Crystal  Symmetry  Functional  Remark  HSE06 integrated intensity of the strongest infrared band [km/mol per formula unit]  Volume-normalized sum of all IR mode intensities calculated with HSE06 [km/mol per Å³]  HSE06 IR intensity ratio I_max/ΣI [%]  Maximum phonon frequency ω_max at Γ (HSE06, no NAC) [1/cm]  experiment
CuV2O6  P-1  HSE06  relaxed again to a volume 8% larger than its try's  2847  84.02  29  1041  -
Ag2NiGeO4  No. 10  HSE06  -  1345  44.11  32  702  -
double perovskite strontium copper tellurate  -  HSE06  -  1939  53.05  29  761  highest zone-centre phonon = 750.6 cm⁻¹ (polycrystal, 295 K, Raman)